| compound | space group | case | observed | theory | calculated band gap [eV] |
|---|---|---|---|---|---|
| trigonal WMoS2Se2 | P3m1, trigonal | - | WMoS2Se2 (alloy, P63/mmc): optical gap 1.74 eV (nanostructure, UV-Vis absorbance) | GFN1-xTB (tight binding) | 1.0 |
| θ-aluminum oxide | - | - | band gap 7.4 eV (θ) | GW (G₀W₀@PBE) | 7.2 |
| cubic Zr3TiN4 | Pm-3m, cubic | - | - | HSEsol | 0.0 |
| PbSb2O6-type strontium metaantimonate | - | biaxially strained by -1.2% in the (0001) plane | unstrained SrSb2O6 (P-31m): band gap 5.0 eV (powder, optical) | GGA-PBE | 3.0 |
| trigonal W2SSeTe2 | P3m1, trigonal | at 1 gigapascals | - | HSE06@PBE | 1.0 |
| orthorhombic Al2B2N3As | Pmm2, orthorhombic | - | - | GGA-PBEsol | 1.0 |
| hexagonal HfWN2 | P-6m2, hexagonal | at 8 gigapascals | - | GGA-PBEsol | 0.0 |
| orthorhombic NbWMoSi6 | Fmm2, orthorhombic | biaxially strained by +0.8% in the (001) plane | - | DFT-LDA | 0.0 |
| TiO | P-62m | - | - | GGA-PBEsol | 0.0 |
| tetragonal Au3In3N2P2 | P4mm, tetragonal | - | - | GGA-PBE | 0.0 |
| trigonal SrCeO3 (strontium cerate) | P3m1, trigonal | biaxially strained by +2.4% in the (0001) plane | - | B3LYP | 3.5 |
| tetragonal La2Mn2O3Se2 | I4/mmm, tetragonal | spin-restricted | La2Mn2O3Se2 (I4/mmm): optical gap 1.56 eV (single crystal, dark exciton) | HSEsol | 0.0 |